First-principles data

GGA-PBEsol predicts that HfGeO4 (P-421m) (+2.4% biaxial strain in the (001) plane, other dimensions held) has a static permittivity of 29.0.

PET-OMat-S (machine-learned potential) predicts that Co2CaO4 (Pnma, orthorhombic) (uniaxially strained by +1% along [100]) has a volume of 9.7 Å³ per atom.

LDA gives Sn2NiCo (Pmm2, orthorhombic) (uniaxially strained by +1.2% along [100]) a net moment of 0.07 μB per atom.

HSE06@PBE predicts that K3As (Fm-3m) has a calculated band gap of 1.34 eV.

GGA-PBEsol gives rock-salt NaCl (uniaxially strained by +1% along [001]) an energy relative to the unstrained cell of 0.188 meV/atom and a uniaxial stress, positive in tension of 0.497 GPa.

GGA-PBEsol gives VW4N5 (I4/m, tetragonal) (at the lattice parameters of Nb4VN5) a mean distance to the nearest neighbour of 2.110 Å and a mean distance from the W site to its 6 nearest neighbours of 2.201 Å.

GGA-PBEsol gives AlB5N6 (R3) a volume of 6.6 Å³ per atom.

r²SCAN predicts that Pb2SiSe4 (P21/c, monoclinic) (uniaxially strained by +2% along [001]) has a longest distance from Se to its first shell of neighbours of 2.291 Å and a mean transverse strain of -0.708 %.

GGA-PBEsol predicts that Ru3Mn (R-3m, rhombohedral) (remark: not the ground state) has a net moment of 0.97 μB per atom.

GGA-PBE gives PbHfSr2O6 (Pmm2, orthorhombic) (remark: doubtful: it includes the strain energy of another functional's geometry) an energy of formation of -2.57 eV per atom.

PBE+D3(BJ) gives ordered SnSe0.5Te1.5 (P3m1, trigonal) (at the lattice parameters of Mo2SeTe3) a mean distance to the nearest neighbour of 2.924 Å and a mean distance from the Sn site to its 6 nearest neighbours of 2.954 Å.

GGA-PBEsol gives α-cristobalite SiO2 (P41212) (at 4 GPa) a static permittivity of 4.6. Experiment gives SiO2 (cristobalite, P41212) at ambient pressure a static permittivity of 3.81 (ceramic, microwave frequency).

HSE06@PBE gives a two-dimensional crystal of Mo2WS6 (under an in-plane biaxial strain of +1.6%) a calculated smallest direct gap of 2.228 eV.

MEAM (force field) gives zinc-blende AlN (+2% biaxial strain parallel to (111)) an energy relative to the unstrained cell of 9.327 meV/atom and a mean in-plane stress, positive in tension of 6.975 GPa.

SevenNet-l3i5 (machine-learned potential) gives In3Co (P42/mnm, tetragonal) a volume of 21.3 Å³ per atom. Experiment gives In3Co (P42/mnm) a volume of 20.68 Å³/atom (diffraction).

r2SCAN+rVV10 predicts that ordered Sn0.5Si0.5O2 (Cmmm, orthorhombic) (+3% biaxial strain parallel to (010)) has a calculated band gap of 1.83 eV.

GGA-PBE gives PtCo3Si4 (R3, rhombohedral) (uniaxially strained by +1% along [0001]) a calculated band gap of 0.00 eV.

PBE+D3(BJ) predicts that γ-InSe (uniaxially strained by +0.8% along [11-20]) (remark: doubtful: the gap is so narrow that the bands may be inverted) has a hole mass (harmonic mean over directions) of 0.087 m_e. In experiments on unstrained InSe (gamma-rhombohedral, R3m), the hole mass is 0.17 m_e (along c, quoted measured value from earlier work).

r²SCAN predicts that TaZr2WSi4 (Pmmm, orthorhombic) has a density of states within about 0.2 eV of the Fermi level of 0.522 states/eV per atom.

MACE-MPA-0 (machine-learned potential) predicts that ordered Sn0.5Ge0.5Te (R-3m, rhombohedral) has a volume of 29.8 Å³ per atom.

GGA-PBE gives a sheet of Cu2WS2Se2 (-0.8% biaxial strain in its plane) a hole mass (harmonic mean over directions) of 0.505 m_e.

WC gives CoNiAl2 (P2/m) a density of states within about 0.2 eV of the Fermi level of 0.716 states/eV per atom, a mean Fermi velocity of 3.381 10⁵ m/s, a spin polarisation near the Fermi level of -30.59 % and a largest spin moment on one atom of 0.589 μB.

GGA-PBE predicts that Ni3Co3Fe2 (P-4m2, tetragonal) (-3% biaxial strain parallel to (001)) has a strain normal to the (001) plane of 3.594 %.

EAM (force field) gives AgTa4 (I4/mmm, tetragonal) an elastic constant C44 of 82.82 GPa.

PET-MAD-S 1.6 (machine-learned potential) predicts that Pd4InAu3 (P-3m1, trigonal) has an energy of formation of 0.10 eV per atom.

GFN1-xTB (tight binding) gives Ge2Sn (Imm2, orthorhombic) a volume of 26.7 Å³ per atom.

PBEsol+U gives rhombohedral BiFeO3 (R3c) a calculated band gap of 2.44 eV.

GGA-PBEsol gives dolomite (MgCaC2O6) (-1.2% biaxial strain parallel to (0001)) a strain normal to the (0001) plane of 1.369 %.

GGA-PBE gives Al2Hf4CN (P-3m1, trigonal) a density of 10.13 g/cm³, a mean distance to the nearest neighbour of 2.433 Å, a lattice constant a of 3.239 Å, a lattice constant c of 14.32 Å and a mean distance from the Hf site to its 3 nearest neighbours of 2.257 Å.

GGA-PBEsol gives Mn2AuIn (P4/mmm) a net moment of 0.00 μB per atom.

PBE+D3(BJ) predicts that VSnS3Se (P3m1) (+3.6% shear strain between [11-20] and [1-100]) has a mean distance to the nearest neighbour of 2.473 Å, a shortest distance from Se to its first shell of neighbours of 2.527 Å and a longest distance from Se to its first shell of neighbours of 2.572 Å.

GGA-PBEsol gives In8NiCuMn2 (P422, tetragonal) (remark: doubtful: it includes the strain energy of another functional's geometry) an energy of formation of 0.01 eV per atom.